{"formula": "RbSnI3", "sg": "Pm-3m", "measured": "RbSnI3 (Pnma): volume 41.84 Å³/atom (diffraction)", "xc": "WC", "mean atomic volume [Å³/atom]": 47.4}
{"formula": "SnZnSSe", "sg": "R3m", "xc": "DFT-PBEsol", "lowest q = 0 optical phonon frequency ν_opt (minus sign if imaginary) [cm^-1]": 25.78}
{"formula": "Li4TiO4", "sg": "#63", "case": "[001] axis strained by +1%, remaining dimensions unchanged", "xc": "GLLB-SC", "remark": "doubtful: the k-points may have missed a band edge, or a crossing of bands", "average electron effective mass [m_0]": 5.00}
{"formula": "CoPt2Cu", "sg": "#119", "xc": "WC", "remark": "doubtful: it includes the strain energy of another functional's geometry", "ΔH_f [eV atom⁻¹]": -0.02}
{"formula": "ordered Li3OCl0.5Br0.5", "sg": "#123", "case": "uniaxial strain ∥ [001]: +1.2%", "xc": "HSE06@PBE", "calculated E_g^dir [eV]": 6.139}
{"formula": "AlBNP", "sg": "P3m1", "case": "+2% biaxial strain in the (0001) plane", "xc": "HSE06@PBE", "calculated E_gap [eV]": 2.01}
{"formula": "SnReS4", "sg": "#187", "xc": "PBE+D3(BJ)", "ΔH_f [eV atom⁻¹]": -0.26}
{"formula": "Mo6Cr7", "sg": "#166", "xc": "DFT-PBEsol", "remark": "doubtful: it includes the strain energy of another functional's geometry", "ΔH_f [eV atom⁻¹]": 0.10}
{"formula": "SiO2", "sg": "#141", "measured": "SiO2 (P42/mnm): optical gap 8.75 eV (single crystal, 290 K, optical absorption threshold)", "xc": "DFT-PBEsol", "calculated E_g^dir [eV]": 6.803}
{"formula": "La2CuAl", "sg": "#123", "xc": "revPBE+D3(BJ)", "remark": "doubtful: it includes the strain energy of another functional's geometry", "ΔH_f [eV atom⁻¹]": -0.15}
{"formula": "α-alane (AlH3)", "case": "biaxial ε_∥ = -0.8%, (0001) plane", "measured": "unstrained AlH3 (Pnnm): volume 9.52 Å³/atom (293 K, diffraction)", "xc": "DFT-r2SCAN", "mean atomic volume [Å³/atom]": 8.2}
{"formula": "ordered NiGe0.25Si0.75", "sg": "#146", "xc": "SevenNet-l3i5 (machine-learned potential)", "lowest q = 0 optical phonon frequency ν_opt (minus sign if imaginary) [cm^-1]": 101.0}
{"formula": "PbSi3C2Ge2", "sg": "#156", "case": "keeping the SnSi3C2Ge2 lattice", "xc": "SCAN", "calculated E_gap [eV]": 0.00}
{"formula": "ordered Ge0.25Si0.75C", "sg": "#160", "case": "under an applied pressure of 5 GPa", "xc": "DFT-PBEsol", "remark": "doubtful: the k-mesh, or the interpolation on it, may be too coarse", "N(E) within ~0.2 eV of E_F [states/eV per atom]": 0.090}
{"formula": "cubic SnP", "case": "uniaxial strain ∥ [001]: +4.5%", "measured": "SnP (NaCl type, Fm-3m): density 5.86 g/cm³ (high-pressure phase quenched to ambient, powder X-ray diffraction)", "xc": "DFT-PBEsol", "density [g cm⁻³]": 5.750, "average nearest-neighbor distance ⟨d_NN⟩ [Å]": 2.739, "smallest first-neighbour distance of phosphorus [Å]": 2.739, "first-shell P bond distance (max.) [Å]": 2.881, "avg. transverse strain ε_T [%]": -0.669}
{"formula": "BaSrZrTiO6", "sg": "F-43m", "xc": "DFT-r2SCAN", "a-axis length [Å]": 8.129, "density [g cm⁻³]": 5.688, "average nearest-neighbor distance ⟨d_NN⟩ [Å]": 2.166, "smallest first-neighbour distance of oxygen [Å]": 1.974, "first-shell O bond distance (max.) [Å]": 2.091}
{"formula": "CdZnHg2Te4", "sg": "P-42m", "case": "+1% uniaxial strain along [001]", "xc": "CHGNet 0.3.0 (machine-learned potential)", "remark": "without LO-TO splitting", "highest phonon wavenumber at q = 0 (without LO–TO splitting) [cm^-1]": 127}
{"formula": "AuCuSn2", "sg": "P-3m1", "xc": "DFT (LDA)", "lowest q = 0 optical phonon frequency ν_opt (minus sign if imaginary) [cm^-1]": 86.63}
{"formula": "LaAlO3", "sg": "#74", "case": "biaxial ε_∥ = +1.2%, (001) plane", "measured": "unstrained LaAlO3 (perovskite): band gap 5.6 eV (d-state bandgap)", "xc": "HSE06@PBE", "calculated E_gap [eV]": 5.49}
{"formula": "PbO", "case": "2D form", "xc": "WC", "VBM depth below vacuum [eV]": 4.83}
{"formula": "Ga2NP", "sg": "#156", "xc": "DFT-PBE", "ΔH_f [eV atom⁻¹]": -0.18}
{"formula": "Mo", "sg": "Im-3m", "measured": "volume 15.58 Å³/atom (diffraction)", "xc": "DFT-PBE", "mean atomic volume [Å³/atom]": 15.8}
{"formula": "A15 Ta3Sn", "xc": "DFT-r2SCAN", "N(E) within ~0.2 eV of E_F [states/eV per atom]": 1.075}
{"formula": "rock salt CaTe", "case": "[001] axis strained by +2%, remaining dimensions unchanged", "xc": "DFT-PBEsol", "average nearest-neighbor distance ⟨d_NN⟩ [Å]": 3.150, "smallest first-neighbour distance of calcium [Å]": 3.150, "first-shell Ca bond distance (max.) [Å]": 3.213}